crystal; symmetry; method; remark; result; experiment
I4/mmm MoSi₂(001) on F4̄3m AlSb(110); -; r²SCAN+rVV10; this method failed a lab check: work of separation; interfacial work of separation 1.37 J/m²; -
rock-salt TaC; -; r²SCAN+rVV10; -; volume 11 Å^3/atom; volume = 11.04 Å³/atom (diffraction)
Fm-3m PaAs(100) on Fm-3m PmPo(100); -; r²SCAN+rVV10; -; "interfacial work of separation 0.871 J/m²; shortest nearest-neighbour distance across the interface 3.05 Å; contact potential -0.0364 eV"; -
Sc₄HfN₅; Immm, No. 71; r2SCAN meta-GGA; -; "W_adh with Cu(111) (DFT, r²SCAN) 1.24 J/m²; r2SCAN interface energy with Cu(111) 1.80 J/m²; r2SCAN wetting ratio with Cu(111) 0.40"; -